r2SCAN run on RhCuH2 (R-3m) finished: magnetic moment = 0.00 μB per atom
r2SCAN run on filled β-Mn-type Re2Mo3C finished: root-mean-square Fermi velocity = 1.80 10⁵ m/s
r2SCAN+rVV10 run on K3SBr (Pm-3m) finished: computed Kane energy of the transition across the least direct gap = 1.48 eV
HSE06 run on CuGaCl4 (P-42c) finished: computed least direct gap = 3.69 eV
r2SCAN run on AlGeSe (R-3m) finished: electron effective mass = 0.52 electron masses
r2SCAN+D4 run on Br5Cl (C2) finished: magnetic moment = 0.00 μB per atom
HSE06 run on GeSe (Cmcm) finished: computed band gap = 0.79 eV; vs observed: GeSe (Pnma): band gap 1.0 eV (single crystal, optical absorption)
r2SCAN+rVV10 run on NaBaRh4As4 (Cmmm) finished: volume = 20.3 Å³ per atom
r2SCAN run on Be3MoB2 (P6/mmm) finished: formation energy = -0.04 eV per atom
r2SCAN run on SrCu2S2 (P-3m1) finished: density = 5.00 g/cm³, cohesive energy = 4.18 eV/atom
PBEsol run on CrB-type ScSi (Cmcm) finished: phonon-limited resistivity at 300 K along the best direction = 8.58 μΩ cm, ratio of the highest to the lowest resistivity by direction = 5.23, phonon-limited resistivity at 77 K by Ziman's formula = 1.42 μΩ cm, rise of the phonon-limited resistivity with temperature at 300 K = 0.41 % per K, Drude lifetime of the electrons at 300 K = 18.2 fs, plasma energy in PBEsol = 3.94 eV
HSE06+D3 run on LiI (P4/nmm) finished: volume = 28.1 Å³ per atom; vs observed: LiI (Fm-3m): volume 27.00 Å³/atom (diffraction)
r2SCAN, static, by perturbation theory run on BaTeO3 (R3c) finished: powder-averaged static d = 5.91 pm/V, largest static d for like polarisations = 7.68 pm/V
PBEsol with the coupling to phonons run on Pd5SnAs (P4/mmm) finished: Sommerfeld coefficient γ = 9.78 mJ/(mol K²)
PBE0 run on ordered Mg2.5Cd0.5TeO6 (P1) finished: computed band gap = 5.23 eV
r2SCAN+rVV10 run on MoNb4Sb2Te2 (C2/m) finished: magnetic moment = 0.00 μB per atom